First-principles data

- Cu4ZnZr (space group No. 216), (211) face: r2SCAN E_surf 1.9 J m⁻²
- In3Se2Te (space group No. 185): r²SCAN+rVV10 bulk elastic modulus 25 GPa
- In14Se24Te6Zn9 (space group No. 5): HSE06 calculated band-gap energy 1.4 eV
- AsCdInTe (space group No. 160): r²SCAN+rVV10 enthalpy of formation -0.4 eV/atom
- GeRhTe (space group No. 61): the study of doping limits (r²SCAN, against HSE06's band edges) upper limit of the Fermi level under n-type doping, measured down from the CBM -0.70 eV, EF − EV at the p-type doping limit -0.13 eV, lower of the n-type and p-type doping limits -0.70 eV
- AlO3Rh (space group No. 161): DD-r²SCANH with spin-orbit coupling lowest direct band-to-band transition energy minus band gap in DD-r2SCANH 0.10 eV
- La4Pt9Rh3 (space group No. 221): r2SCAN shear modulus 50 GPa, modulus of elasticity 135 GPa
- CoNiSb2Ti2 (space group No. 115), interstitial hydrogen atom: r2SCAN (remark: in a cell of 12 atoms) E_bind (single H interstitial) -0.72 eV, volume occupied by a single inserted H atom 2.4 Å3
- NiAs-type baria: HSE06 calculated minimum direct band gap 3.84 eV [lab value: BaO (NaCl type, Fm-3m): smallest direct gap 3.98 eV (single crystal, 2 K, direct gap at X point)]
- AuF6Sb (space group No. 2): HSE06 calculated band-gap energy 2.8 eV
- Br3MgZr (space group No. 12): r2SCAN enthalpy of formation -1.3 eV/atom
- wurtzite AlP (space group P63mc): r2SCAN shear modulus 50 GPa, modulus of elasticity 127 GPa
- CaSc2Te4 (space group Pnma): r2SCAN enthalpy of formation -1.6 eV/atom
- CuFePd6 (space group No. 225), interstitial hydrogen atom: r2SCAN E_bind (single H interstitial) -0.02 eV, volume occupied by a single inserted H atom 3.0 Å3, change in total magnetic moment of the cell on adding one H atom -0.36 Bohr magnetons, net moment loss −ΔM on addition of one H atom 0.36 Bohr magnetons
- OsSi (osmium monosilicide) (space group No. 221): HSE06 calculated band-gap energy 0.0 eV [lab value: OsSi (cubic FeSi type, P213): band gap 0.34 eV (300 K)]
- Ba2MoO6Sc (space group No. 139): r²SCAN+U enthalpy of formation -3.1 eV/atom
- Sb11S18 (space group P1), (01-1) surface: r²SCAN+rVV10 E_surf 0.3 J m⁻²
- Co2GeZr (space group No. 225), elements: metals: r2SCAN minimum site-exchange energy of two unlike atoms 3.00 eV
- Ga18Se17 (space group No. 12): r²SCAN+rVV10 enthalpy of formation -0.6 eV/atom
- In8Mg8Ni7Rh7Ru2 (space group No. 115): r2SCAN enthalpy of formation -0.3 eV/atom
- BiTa3O9 (space group Pnma): r2SCAN volume 12 A^3/atom
- PdSeO3 (palladium(II) selenite) (space group No. 11): r²SCAN+rVV10 volume 15 A^3/atom [lab value: volume 15.14 Å³/atom (193 K, diffraction)]
- N3SrZr2 (space group No. 164), (0001) face: PBEsol vacuum work function 3.0 eV
- AsH4Si2 (space group No. 70), (111) face: r2SCAN (remark: may be polar) E_surf 0.2 J m⁻²